rutile HfO2; PBE (remark: without LO-TO splitting); maximum zone-center phonon frequency (no LO-TO splitting) 778 cm-1; vs experimental value: HfO2 (P21/c): highest zone-centre phonon = 773 cm⁻¹ (Raman scattering)
CsCuClI [P4/mmm, tetragonal]; PBEsol (remark: without LO-TO splitting); maximum zone-center phonon frequency (no LO-TO splitting) 282 cm-1
hcp Cd [P6_3/mmc, hexagonal], -3% biaxial strain in the (0001) plane; PET-OMAD-S (machine-learned potential) (remark: without LO-TO splitting); maximum zone-center phonon frequency (no LO-TO splitting) 108 cm-1
wurtzite ZnO [P63mc], +2% uniaxial strain along [0001]; PBE (remark: without LO-TO splitting); maximum zone-center phonon frequency (no LO-TO splitting) 506 cm-1; vs experimental value: ZnO (P63mc): highest zone-centre phonon = 552 cm⁻¹ (the silent B1 mode, at 10 K, by inelastic neutron scattering, on a single crystal)
ordered NaTa0.5Nb0.5O3 [C2, monoclinic]; SevenNet-l3i5 (machine-learned potential) (remark: without LO-TO splitting); maximum zone-center phonon frequency (no LO-TO splitting) 717 cm-1
AuSb2 [Fm-3m]; PBEsol (remark: without LO-TO splitting); maximum zone-center phonon frequency (no LO-TO splitting) 109 cm-1
TlNaSb2Se4 [C2/m, monoclinic], +2% uniaxial strain along [001]; SevenNet-0 (machine-learned potential) (remark: without LO-TO splitting); maximum zone-center phonon frequency (no LO-TO splitting) 166 cm-1
CuAu-ordered GaP0.5As0.5 [P-4m2, tetragonal], -3% biaxial strain in the (001) plane; PBE+SOC (remark: without LO-TO splitting); maximum zone-center phonon frequency (no LO-TO splitting) 349 cm-1
L10 NiCo, at 15 GPa; r²SCAN (remark: without LO-TO splitting); maximum zone-center phonon frequency (no LO-TO splitting) 313 cm-1
LuLaF6 [P2/m, monoclinic]; PBEsol (remark: without LO-TO splitting); maximum zone-center phonon frequency (no LO-TO splitting) 449 cm-1
ordered InP0.5As0.5 [P-4m2, tetragonal]; SCAN (remark: doubtful: the result may have an error that comes from the set-up or the analysis; without LO-TO splitting); maximum zone-center phonon frequency (no LO-TO splitting) 309 cm-1
Al2ScBP4 [P3m1, trigonal]; PET-MAD-S 1.6 (machine-learned potential) (remark: without LO-TO splitting); maximum zone-center phonon frequency (no LO-TO splitting) 669 cm-1
cubic Laves phase Pd2Sr [Fd-3m, cubic]; PET-OMat-S (machine-learned potential) (remark: without LO-TO splitting); maximum zone-center phonon frequency (no LO-TO splitting) 198 cm-1
Ti3CN2 [P-3m1], +1.5% biaxial strain in the (0001) plane; PBE (remark: without LO-TO splitting); maximum zone-center phonon frequency (no LO-TO splitting) 624 cm-1
Ca2H3AsO6 [P-62m, hexagonal]; PBEsol (remark: without LO-TO splitting); maximum zone-center phonon frequency (no LO-TO splitting) 3717 cm-1
B20 RuSi; PBE (remark: without LO-TO splitting); maximum zone-center phonon frequency (no LO-TO splitting) 433 cm-1
Al4Rh6YLa [P6/mmm, hexagonal]; rev-vdW-DF2 (remark: without LO-TO splitting); maximum zone-center phonon frequency (no LO-TO splitting) 424 cm-1
Zr2Hf2C3N [R3m, rhombohedral]; PET-MAD-S 1.6 (machine-learned potential) (remark: without LO-TO splitting); maximum zone-center phonon frequency (no LO-TO splitting) 648 cm-1
InScO3 [R3c, rhombohedral], +1% biaxial strain in the (10-10) plane, other dimensions held; MACE-MPA-0 (machine-learned potential) (remark: without LO-TO splitting); maximum zone-center phonon frequency (no LO-TO splitting) 588 cm-1
Ti2CSn MAX phase, +0.8% biaxial strain in the (0001) plane; PET-MAD-S 1.6 (machine-learned potential) (remark: without LO-TO splitting); maximum zone-center phonon frequency (no LO-TO splitting) 559 cm-1
AlN [Fm-3m]; LDA (remark: without LO-TO splitting); maximum zone-center phonon frequency (no LO-TO splitting) 478 cm-1; vs experimental value: AlN (F-43m): highest zone-centre phonon = 646 cm⁻¹ (film, infrared spectroscopic ellipsometry)
Ta2ZrSi3 [P-3m1, trigonal]; MACE-MPA-0 (machine-learned potential) (remark: without LO-TO splitting); maximum zone-center phonon frequency (no LO-TO splitting) 351 cm-1
CuPtZr2 [P4/mmm, tetragonal]; PBE (remark: without LO-TO splitting); maximum zone-center phonon frequency (no LO-TO splitting) 212 cm-1
ordered Cd0.8Hg0.2Te [R3m, rhombohedral]; PET-OMat-S (machine-learned potential) (remark: without LO-TO splitting); maximum zone-center phonon frequency (no LO-TO splitting) 147 cm-1